Simulation summary

We ran PET-OMAD-S (machine-learned potential) on Ag4AuIn (#156) and found that its formation enthalpy is 0.02 eV/atom.
We ran DFT (r2SCAN) on Au2Cs3P2Rb (#6) ((001) in-plane biaxial strain of +3%) (remark: without LO-TO splitting) and found that its highest Γ-point phonon frequency is 287 1/cm.
When Ag2BaCaP2 (#164) is calculated with DFT (r2SCAN) (remark: doubtful: the gap is so narrow that the bands may be inverted), the electron effective mass is 0.61 m₀.
When Al3Sr2Zn (#166) is calculated with OFR2 (remark: doubtful: it includes the strain energy of another functional's geometry), the formation enthalpy is -0.26 eV/atom.
When BaCu2Rh (#166) is calculated with DFT (r2SCAN), the average volume per atom is 21.6 Å3/atom.
We ran DFT (PBEsol) on CrNiV4 (#123) and found that its density of states within about 0.2 eV of the Fermi energy is 1.238 states/eV per atom, its Hill shear modulus is 54.87 GPa, its polycrystalline Young's modulus (Hill) is 151.9 GPa, its elastic stiffness constant C11 is 315.9 GPa, its elastic stiffness constant C12 is 186.6 GPa and its elastic stiffness constant C13 is 164.1 GPa.
When rock-salt tin(II) selenide (#225) (ε_[111] = -3%, uniaxial) is calculated with PET-OMat-S (machine-learned potential), the average volume per atom is 27.6 Å3/atom. In experiments on unstrained SnSe (Fm-3m), the volume is 27.27 Å³/atom (diffraction).
When C2NbTi (#187) is calculated with HISS, the average volume per atom is 12.3 Å3/atom.
We ran r2SCAN+D3(BJ) on 3R-molybdenum diselenide ((0001) in-plane biaxial strain of +1.2%) and found that its strain energy is 3.816 meV per atom and its average of the two in-plane principal stresses (tension taken as positive) is 2.587 GPa.
When GeTi (#123) is calculated with DFT (PBEsol), the average volume per atom is 15.3 Å3/atom.
When ordered Mg0.25Hg0.75Se (#215) is calculated with DFT (PBEsol), the formation enthalpy is -0.44 eV/atom.
When Au4PdYb (#216) is calculated with DFT (r2SCAN) (remark: doubtful: two programs disagree under PBEsol), the formation enthalpy is -0.47 eV/atom.